DFT results

- Al2SiS (space group I-42d), -2% uniaxial strain along [100]: PET-MAD-S 1.6 (machine-learned potential) average volume per atom 21.5 Å^3/atom
- ordered Ga0.25Al0.75N (space group Amm2), -0.5% biaxial strain in the (001) plane: PET-OMAD-S (machine-learned potential) average volume per atom 10.7 Å^3/atom
- potassium aluminum oxide (KAlO2) (space group P6_3/mmc): DFT-r2SCAN average volume per atom 11.1 Å^3/atom; vs experiment: KAlO2 (Pbca): volume 14.35 Å³/atom (diffraction)
- scandium indium nitride (Sc2InN3) (space group P-3m1), at 4 GPa: r²SCAN0 average volume per atom 11.5 Å^3/atom
- RuIr3Ga4 intermetallic (space group Im-3m): DFT-PBEsol average volume per atom 13.6 Å^3/atom
- LiBiO2 (space group C2/c): DFT-r2SCAN average volume per atom 15.3 Å^3/atom; vs experiment: LiBiO2 (Ibam): volume 14.51 Å³/atom (diffraction)
- cubic GaN, at 4 GPa: DFT-HSE06 average volume per atom 11.1 Å^3/atom; vs experiment: GaN (P63mc) at ambient pressure: volume 11.52 Å³/atom (diffraction)
- cerium iron cobalt phosphide (Ce2Fe3CoP4) (space group C222): DFT-HSE06 average volume per atom 14.1 Å^3/atom
- ordered Rb0.5K0.5SbS2 (space group C2): DFT-PBEsol average volume per atom 30.4 Å^3/atom
- Pd2Cu (space group I4/mmm): DFT-PBEsol average volume per atom 13.5 Å^3/atom
- yttrium lutetium indium oxide (Y2LuInO) (space group P4/mmm): DFT-r2SCAN average volume per atom 21.2 Å^3/atom
- Ti2Ir intermetallic (space group I4/mcm): DFT-HSE06 average volume per atom 16.9 Å^3/atom